First-principles data

According to r²SCAN, Sr3CaN4H2 (P1) has a N(E) within ~0.4 eV of E_F of 0.368 states/eV per atom, a maximum phonon frequency at Γ (simulation cell) of 1263 cm⁻¹ and an excess enthalpy over a mechanical mixture of C2/c Sr2N2H and C2/c Ca2N2H of 6.282 meV per atom.
According to HISS, LuZrPSe (R3m, No. 160) (constrained to the ScZrPSe lattice) has a N(E) within ~0.2 eV of E_F of 0.185 states/eV per atom and a mean Fermi velocity ⟨v_F⟩ of 4.469 10⁵ m/s.
At the PBEsol level, Cu2InScO4 (P2/m, No. 10) shows a volume of 13.2 Å3/atom.
At the rMS-RPBEl level, Zr3NbCN3 (Amm2, No. 38) (remark: doubtful: it includes the strain energy of another functional's geometry) shows a formation energy from the elements of -1.31 eV per atom.
At the LDA level, ScSeF (C2/m) (on the lattice of InSeF) shows a computed bandgap of 1.81 eV.
According to PBEsol, CaFeCoP2 (I-4m2, No. 119) (constrained to the BaFeCoP2 lattice) (remark: without LO-TO splitting) has a highest Γ-point phonon frequency of 387 cm⁻¹.
According to LDA, CaPbHf2O6 (Imm2, No. 44) has a volume of 12.8 Å3/atom.
According to r²SCAN, ScZrS (P4/nmm, No. 129) has a formation energy from the elements of -1.36 eV per atom.
According to WC, Al3PAsSb (P3m1, No. 156) has a conduction-band effective mass of 0.32 m₀.
According to PBEsol, TiVMoIr (F-43m, No. 216) has a N(E) within ~0.2 eV of E_F of 0.389 states/eV per atom, a mean Fermi velocity ⟨v_F⟩ of 3.208 10⁵ m/s, a modulus of rigidity (Hill average) of 121.8 GPa, a Hill-averaged Young's modulus of 314.9 GPa, an elastic constant C11 of 472.8 GPa and an elastic constant C12 of 142.7 GPa.
According to PBEsol, NbRhAl2 (P4/mmm, No. 123) has an elastic constant C13 of 137.8 GPa, an elastic constant C33 of 228.7 GPa, an elastic constant C44 of 127.2 GPa, a polycrystalline Poisson's ratio ν (Hill average) of 0.286, a speed of sound (longitudinal, polycrystalline) of 6.469 km s⁻¹ and a polycrystalline transverse sound velocity of 3.540 km s⁻¹.
At the SevenNet-0 (machine-learned potential) level, V2CSn MAX phase (P63/mmc) shows a formation energy from the elements of -0.41 eV per atom.
According to LDA, Ge2S3Se (Pm, No. 6) has a volume of 19.3 Å3/atom.
At the PBEsol level, MgZn3Y2Si4 (Fmmm, No. 69) shows a volume of 17.6 Å3/atom.
According to PBEsol, SrPdH6 (R-3m, No. 166) (uniaxially strained by -0.75% along [0001]) (remark: without LO-TO splitting) has a highest Γ-point phonon frequency of 1973 cm⁻¹.
According to r²SCAN, baddeleyite-type titanium dioxide (P2_1/c, No. 14) has a volume of 9.7 Å3/atom. In the lab, it shows a volume of 8.68 Å³/atom (diffraction).